Simulation summary

## W3Ti [P4/mmm]
HSE06 hybrid DFT results
density of states within about 0.2 eV of the Fermi level: 0.589 states/eV per atom
mean Fermi velocity: 6.595 10⁵ m/s

## B4PAsSb2 [Pmm2]
PET-OMat-S (machine-learned potential) results
remark: without LO-TO splitting
highest zone-center phonon frequency: 681 cm-1

## Zn2CdCaTe4 [P-4m2]
r2SCAN meta-GGA results
hole mass (harmonic mean over directions): 0.774 m_e

## Pt2IrAg [Pmmm]
rSCAN results
density of states within about 0.2 eV of the Fermi level: 1.182 states/eV per atom
mean Fermi velocity: 2.817 10⁵ m/s

## Ir3V [Pm-3m]
OFR2 results
formation energy: -0.51 eV/atom

## Sr2SI2 [P-3m1]
DFT-LDA results
hole mass (harmonic mean over directions): 0.602 m_e
shear modulus (Hill average): 11.27 GPa
Young's modulus (Hill average): 28.95 GPa
elastic constant C11: 47.31 GPa
elastic constant C12: 14.90 GPa

## In2AlYF8 [P-1]
r2SCAN meta-GGA results
mean electron effective mass: 1.03 m_e

## 1T-TiSe2, +2.4% [1-100] uniaxial strain
HSE06+D3(BJ) results
computed band gap: 0.00 eV
observed: unstrained TiSe2 (1T, normal state (1x1x1), P-3m1): band gap = 0.08 eV (300 K, ARPES)

## AlSiS3 [P-31m], at the lattice parameters of InSiS3
r2SCAN+D3(BJ) results
remark: without LO-TO splitting
highest zone-center phonon frequency: 617 cm-1

## W7Ge [Pm-3], at the lattice parameters of V7Ge
HSE06 hybrid DFT results
computed band gap: 0.00 eV

## ordered Ga0.25Al0.75Sb [P-4m2]
GW (G₀W₀@HSE06) results
computed band gap: 1.67 eV

## Kr [P6_3/mmc]
DFT-LDA results
volume: 37.5 Å³/atom

## In2Ga4NP4As [P1]
HSE06 hybrid DFT results
lowest optical phonon at the zone centre (negative if imaginary): 70.16 cm⁻¹

## YScZn2 [Fm-3m]
DFT (PBEsol) results
density of states within about 0.2 eV of the Fermi level: 1.057 states/eV per atom
mean Fermi velocity: 2.802 10⁵ m/s
Drude plasma energy (mean over directions): 3.868 eV
resistivity times mean free path, ρλ (mean over directions): 11.76 10⁻¹⁶ Ω m²

## RuLaSi [P4/nmm]
PBEsol+DMFT results
largest lasting moment of a d shell in the paramagnet: 0.050 μB
largest instantaneous moment of a d shell: 1.447 μB
mass enhancement of the quasiparticles: 1.038

## Cd5SSe3Te [R3m], at 8 GPa
HSEsol results
volume: 25.3 Å³/atom

## K3SbS3 [R3m]
DFT-LDA results
hole mass (harmonic mean over directions): 1.367 m_e

## ZrSiO4 [I41/amd], +3% biaxial strain in the (110) plane
HSE06 hybrid DFT results
computed band gap: 6.20 eV
observed: unstrained ZrSiO4 (body-centred tetragonal, I41/amd): band gap = 6.5 eV (approximate experimental value)

## BiCa2I [R-3m]
vdW-DF3-opt2 results
remark: doubtful: it includes the strain energy of another functional's geometry
formation energy: -1.33 eV/atom

## AcSBr [P4/nmm]
r2SCAN+SOC results
volume: 32.1 Å³/atom

## Ga3Ti4 [P6/mmm]
PET-MAD-S 1.6 (machine-learned potential) results
shear modulus (Hill average): 86.66 GPa
Young's modulus (Hill average): 205.2 GPa
elastic constant C11: 205.8 GPa
elastic constant C12: 35.64 GPa
elastic constant C13: 69.03 GPa
elastic constant C33: 222.0 GPa

## RbFeF6 [R-3m]
r2SCAN meta-GGA results
lowest optical phonon at the zone centre (negative if imaginary): -40.38 cm⁻¹

## Ag3Ru [P-6m2]
HISS results
computed band gap: 0.00 eV

## AlPtW [P4/nmm]
r2SCAN meta-GGA results
remark: doubtful
Drude plasma energy (along c): 3.568 eV

## AlGaYAs3 [C222_1]
r2SCAN meta-GGA results
hole mass (harmonic mean over directions): 1.159 m_e

## GaInSe2Te [Cm], biaxial ε∥ = -1.5%, (001) plane
r2SCAN+D3(BJ) results
lowest optical phonon at the zone centre (negative if imaginary): 14.80 cm⁻¹

## MgCs2H4 [I4/mmm], -0.8% [100] uniaxial strain
GLLB-SC results
computed band gap: 6.33 eV

## LuSc3In2N6 [P3m1]
DFT (PBEsol) results
density: 7.232 g/cm³
mean distance to the nearest neighbour: 2.275 Å
lattice constant a: 3.240 Å
lattice constant c: 15.75 Å
mean distance from the Lu site to its 6 nearest neighbours: 2.308 Å

## W2InScO8 [P-3m1]
HSE06 hybrid DFT results
lattice constant a: 5.843 Å
lattice constant c: 7.568 Å
density: 4.864 g/cm³
mean distance to the nearest neighbour: 1.896 Å

## Lu2NSeF [C2/m]
BLYP results
remark: doubtful: it includes the strain energy of another functional's geometry
formation energy: -2.34 eV/atom

## CdZn4SSe4 [I-4m2]
r2SCAN+rVV10 results
hole mass (harmonic mean over directions): 0.308 m_e

## LiNaTeO4 [I-4]
mTASK results
computed band gap: 5.27 eV